Calculated properties

Q: What does optB88-vdW give for Al₂Ga₃ScN₆ (space group Cm) (+1.5% [100] uniaxial strain)?
A: The computed Eg^dir is 2.685 eV.

Q: What does rSCAN give for Bi₄Fe₂CaSr (space group P4mm) (remark: not the ground state)?
A: The spin polarization P close to the Fermi level is -42.45 % and the largest on-site spin moment is 3.154 μ_B.

Task: estimate the PBEsol result for Mg2Co3O5 (space group Imm2).
Answer: crystallographic density Dx 4.470 g/cm^3, average distance from each atom to its closest neighbor 1.929 Å, unit-cell edge length a 3.254 Å, lattice constant b 16.26 Å, c 4.289 Å and avg. NN distance at the Co site (4 neighbors) 1.938 Å

Q: What does mBJ give for AlScYN₃ (space group Imm2) (+3.6% equibiaxial strain in (001), other strain components zero) (remark: doubtful)?
A: The effective mass of electrons is 0.43 m_0.

Task: estimate the MACE-MPA-0 (machine-learned potential) result for TiHfPbSrO₆ (space group I4̄) (under biaxial strain of +2% in the (100) plane).
Answer: cell volume per atom 13.6 Å^3/atom

Q: What does PBE+D3(BJ) give for CuPt-ordered GaAlAs2 (space group R3m) (+2% biaxial strain in the (0001) plane, other dimensions held)?
A: The elastic strain energy is 9.375 meV/atom and the mean in-plane normal stress in the tension-positive convention is 3.166 GPa.

Q: What does PBEsol give for Ga₅P₂As₂Sb (space group Cm) (under biaxial strain of +2% in the (001) plane)?
A: The unit-cell edge length a is 13.52 Å, the lattice constant b is 4.082 Å, the c is 9.789 Å, the crystallographic density Dx is 4.883 g/cm^3, the average distance from each atom to its closest neighbor is 2.421 Å and the smallest first-neighbour distance of phosphorus is 2.364 Å.

Task: estimate the r2SCAN+rVV10 result for a 2D sheet of CdTeMoO₆.
Answer: electron affinity χ 4.71 eV

Task: estimate the optB86b-vdW result for SiGe (space group P6₃/mmc) (fixed SiSn cell).
Answer: average DOS within approximately ±0.2 eV of the Fermi level 0.571 states/eV per atom

Q: What does rVV10 give for Ge5C7 (space group P3m1) (-3% biaxial strain in the (0001) plane, other dimensions held)?
A: The average DOS within approximately ±0.4 eV of the Fermi level is 0.145 states/eV per atom, the elastic strain energy is 27.04 meV/atom and the mean in-plane normal stress in the tension-positive convention is -12.68 GPa.

Task: estimate the PBEsol result for TiO2 (space group Fd-3m).
Answer: crystallographic density Dx 1.837 g/cm^3, average distance from each atom to its closest neighbor 1.803 Å, unit-cell edge length a 8.328 Å and avg. NN distance at the Ti site (4 neighbors) 1.803 Å
Measurements on TiO2 (rutile, P42/mnm) find a density of 4.2 g/cm³.

Task: estimate the HSE06@PBE result for SnNaN (space group P6₃mc) (-2% [0001] uniaxial strain).
Answer: computed Eg^dir 2.189 eV

Task: estimate the PBEsol+U result for SrBaHf2O6 (space group P4/mmm).
Answer: effective mass of electrons 0.48 m_0

Task: estimate the rSCAN result for LiF (under 7.5 GPa pressure).
Answer: cell volume per atom 7.2 Å^3/atom
In experiments on LiF (Fm-3m) at ambient pressure, the volume is 8.17 Å³/atom (diffraction).

Q: What does rev-vdW-DF2 give for PdBrCl (space group Cc) (-1% [100] uniaxial strain)?
A: The unit-cell edge length a is 12.24 Å, the lattice constant b is 3.865 Å, the c is 6.475 Å, the crystallographic density Dx is 4.914 g/cm^3, the average distance from each atom to its closest neighbor is 2.372 Å and the smallest first-neighbour distance of palladium is 2.339 Å.

Task: estimate the PBEsol result for Ti₅CN₄ (space group R3̄m) (under biaxial strain of -1% in the (0001) plane).
Answer: strain along the (0001) plane normal 0.664 %

Q: What does LDA give for ReCrO₆ (space group P4/mmm) (under 2.5 GPa pressure)?
A: The computed bandgap energy is 0.00 eV.

Task: estimate the PBE+D3(BJ) result for ZrW₂S₆ (space group P3m1) (under biaxial strain of -1.5% in the (0001) plane).
Answer: computed bandgap energy 0.00 eV

Task: estimate the SevenNet-0 (machine-learned potential) result for LaSiGeTaO₈ (space group I4̄m2).
Answer: cell volume per atom 12.6 Å^3/atom

Task: estimate the PBE+D3(BJ)-ATM result for ZrSiO₄ (space group P2₁/c).
Answer: computed bandgap energy 2.64 eV
Experimentally, ZrSiO4 (I41/amd) has a band gap of 7.1 eV (estimate from synchrotron-excited luminescence spectra).

Task: estimate the PET-OMat-S (machine-learned potential) result for AlNiCu (space group Pmmm).
Answer: ΔEf -0.16 eV per atom

Q: What does PBE give for CrPdO₂ (space group C2/m) (+3% equibiaxial strain in (001), other strain components zero)?
A: The average distance from each atom to its closest neighbor is 2.020 Å, the smallest first-neighbour distance of palladium is 2.051 Å and the longest Pd–X distance (X = first-shell neighbor) is 2.051 Å.

Task: estimate the PBEsol result for fcc Ta.
Answer: cell volume per atom 18.2 Å^3/atom
In experiments on Ta (P-421m), the volume is 18.44 Å³/atom (295 K, diffraction).

Task: estimate the r2SCAN result for Al₁₀Cu₃PtRh (space group Pm).
Answer: ΔEf -0.33 eV per atom

Q: What does PET-OMAD-S+D3(BJ) (machine-learned potential) give for CdBaF₂Cl₂ (space group R3̄m)?
A: The cell volume per atom is 22.9 Å^3/atom.

Q: What does PBEsol give for infinite-layer CuCaO₂?
A: The cell volume per atom is 11.5 Å^3/atom.

Q: What does PET-OMat-S (machine-learned potential) give for Ge₃Si₃N₈ (space group R3̄m) (+3.6% strain along [11̄00], no Poisson relaxation)?
A: The elastic strain energy is 20.13 meV/atom and the uniaxial stress (+ tensile, − compressive) is 18.45 GPa.

Task: estimate the LDA result for BaFCl (space group F4̄3m) (remark: without LO-TO splitting).
Answer: highest optical phonon frequency at Γ 219 cm^-1

Task: estimate the PBE result for AuSn (space group P6₃/mmc) (remark: doubtful).
Answer: mean magnitude of the group velocity on the Fermi surface 7.869 10⁵ m/s

Task: estimate the PW91 result for Zr₂CN (space group R3̄m) (under biaxial strain of +1.5% in the (0001) plane).
Answer: average DOS within approximately ±0.2 eV of the Fermi level 0.260 states/eV per atom and mean magnitude of the group velocity on the Fermi surface 7.963 10⁵ m/s

Task: estimate the LDA result for Si2CGe (space group R3m) (-1% biaxial strain in the (0001) plane).
Answer: cell volume per atom 14.3 Å^3/atom

Task: estimate the r2SCAN result for Cr₂WB₃ (space group C2/m) (remark: doubtful: it includes the strain energy of another functional's geometry).
Answer: ΔEf -0.36 eV per atom